Compound & Space group & System & Method & Result & experiment \\
\hline
Mn10Pb3Si3 & Cm & (001) surface & r²SCAN & surface energy per unit area 0.66 J/m² & - \\
TmSm$_2$Si$_2$ & P4/mbm & - & r²SCAN & formation energy -0.79 eV/atom & - \\
AuLaO & P4/nmm & - & r²SCAN & K$_0$ 79 GPa & - \\
1T-PtS2 & P-3m1 & - & r2SCAN+rVV10 & formation energy -0.45 eV/atom & formation enthalpy = -108.8 kJ/mol \\
Sc5N4 & R-3m & - & r2SCAN+rVV10 & formation energy -2.01 eV/atom & - \\
SnCu$_3$ & P6$_3$/mmc & - & r2SCAN+rVV10 & K$_0$ 132 GPa & SnCu3 (Pmmn): bulk modulus = 113.8 GPa (ultrasonic pulse-echo) \\
BaNdMn2O5 & P4/mmm & - & r²SCAN & formation energy -2.78 eV/atom & - \\
Rh$_2$MgGe & Fm-3m & - & r²SCAN & formation energy -0.64 eV/atom & - \\
AgCd2InSe4 & I-42m & - & r2SCAN+rVV10 & mass per unit volume 5.65 g/cm^3; decomposition energy (negative if stable) 1 meV atom⁻¹; cohesive energy per atom 3.01 eV/atom & - \\
Sc2RuSi2 & C2/m & (20-1) surface & r²SCAN & vacuum work function 3.24 eV & - \\
Zn$_8$Rh$_4$Sr(101) surface & I4/mmm & - & r²SCAN & surface energy per unit area 1.33 J/m² & - \\
CdSbO$_2$F & P2$_1$/m & - & HSE06 & theoretical E$_g$ 3.26 eV & - \\
6R-CaSi$_2$ & - & - & r²SCAN & cell volume per atom 21.9 Å3/atom & CaSi2 (P-3m1): volume = 22.25 Å³/atom (diffraction) \\
Mn$_2$YSi$_2$ & I4/mmm & - & r²SCAN & largest atomic magnetic moment 2.37 μ_B; volume magnetization μ$_{0M}$ 0.00 T; magnitude of the spin polarisation P at the Fermi energy 0.00 %; lowest energy among non-FM spin configurations, referenced to FM -28 meV per magnetic atom & ordered moment = 2.4 μB (for Mn) \\
gamma-TaON & - & arsenic at an interstitial site (As$_{\mathrm{i}}$) & r2SCAN, against HSE06's band edges & donor transition level below the conduction band minimum 0.54 eV; acceptor charge transition level referenced to the VBM 2.83 eV; min(E$_T$ − E$_V$, E$_C$ − E$_T$) for the deepest defect level 1.12 eV & - \\
Hf15SiO32 & P1 & - & HSE06 & theoretical E$_g$ 5.89 eV & - \\
stannite Ag2CdGeSe4 & I-42m & - & HSE06 & theoretical smallest direct band-gap energy E$_g$,dir 0.85 eV & - \\
Ni$_2$YSi(110) surface & Pnma & without spin polarization & r²SCAN & surface energy per unit area 1.60 J/m² & - \\
InMn$_{31}$N$_{32}$ & I4/mmm & - & r²SCAN & mass per unit volume 6.29 g/cm^3; decomposition energy (negative if stable) 25 meV atom⁻¹; cohesive energy per atom 4.54 eV/atom; density of states at the Fermi level 0.32 per eV per atom & - \\
Ga$_2$Gd$_4$O$_9$ & P2$_1$/c & - & HSE06 & theoretical smallest direct band-gap energy E$_g$,dir 5.23 eV & - \\
AgTlS & Pnma & - & HSE06 & theoretical smallest direct band-gap energy E$_g$,dir 1.43 eV & - \\
Hg7Zn24GeS32 & Cm & - & r2SCANh & theoretical E$_g$ 1.70 eV & - \\
Ga$_2$InPd$_3$ & P6/mmm & - & r²SCAN & cell volume per atom 18.1 Å3/atom & - \\
miassite (Rh$_{17}$S$_{15}$) & - & chlorine at an interstitial site (Cl$_{\mathrm{i}}$) & r²SCAN & binding energy E$_b$ of one inserted Cl atom -0.76 eV; ΔV on adding one Cl atom 15.7 Å^3; change in total magnetization of the cell upon insertion of one Cl atom 0.00 μ_B & - \\